Calculated properties

InAlSe3 in P63/mmc / DFT-PBE (remark: doubtful) / average DOS within approximately ±0.2 eV of the Fermi level 0.013 states/eV per atom
6H-SiC in P63mc, started as P63mc / PET-OMat-S (machine-learned potential) / average volume per atom 10.5 Å³ per atom [measured: volume 10.36 Å³/atom (6-layer polytype, diffraction)]
trigonal Co7Pd3 in P3m1, trigonal / DFT-r2SCAN (remark: doubtful: it includes the strain energy of another functional's geometry) / formation energy 0.06 eV per atom
ScGaInAlO6 in Cm, +0.8% uniaxial strain along [010] / DFT-PBE (remark: doubtful) / harmonic mean of the directional hole effective masses 2.023 m₀